| Compound | Space group | Case | Theory | Remark | Highest zone-center phonon [cm⁻¹] | measured |
|---|---|---|---|---|---|---|
| LaCd3Al2 | P6/mmm | - | rev-vdW-DF2 | without LO-TO splitting | 277 | - |
| ZrAuCd₄ | P6/mmm | at the lattice parameters of ZrAuZn₄ | PET-OMAD-S (machine-learned potential) | without LO-TO splitting | 304 | - |
| Au₂Cu₃ | I4/mmm | at 3 GPa | GGA-PBEsol | without LO-TO splitting | 221 | - |
| BaYSe₂F | P4/mmm | biaxial ε∥ = -2%, (001) plane | r²SCAN | without LO-TO splitting | 415 | - |
| wurtzite zinc oxide | - | under biaxial strain of -3% in the (101̄0) plane, other dimensions fixed | LDA | without LO-TO splitting | 594 | unstrained ZnO (P63mc): highest zone-centre phonon 551.7 cm⁻¹ (single crystal, 10 K, inelastic neutron scattering) |
| Ag4IrCu | I422 | on the lattice of Mg4IrCu | r²SCAN | without LO-TO splitting | 192 | - |
| BaPb₂N₂ | P3̄m1 | at the lattice parameters of BaCd₂N₂ | BEEF-vdW | without LO-TO splitting | 407 | - |
| ZrPt₂S₂Te₄ | P3m1 | - | r2SCAN+rVV10 | without LO-TO splitting | 300 | - |